Compound; Symmetry; Case; Theory; Volume [Å³/atom]; measured
beta-cristobalite silica; I-42d, #122; -; PBEsol; 15.3; SiO2 (P3121): volume = 12.58 Å³/atom (diffraction)
cubic AuAl; Pm-3m, #221; -; optB88-vdW; 16.8; -
monoclinic Al2Se5; C2/m, #12; -1% [010] uniaxial strain; r2SCAN+rVV10; 24.8; -
γ'-molybdenum monocarbide; -; -; PBEsol; 10.2; -
epsilon1-Cu3Ge; Pmmn; -0.5% uniaxial strain along [001]; PBEsol; 12.2; -
Ca2Ag2SeTeF2; P4mm; -; r²SCAN; 19.6; -
trigonal In3Ga5Se5S3; P3m1, #156; under biaxial strain of +0.75% in the (0001) plane; r2SCAN+D3(BJ); 25.4; -
cubic WRu2Zn; Fm-3m, #225; under an applied pressure of 2.5 GPa; PET-OMat-S (machine-learned potential); 14.2; -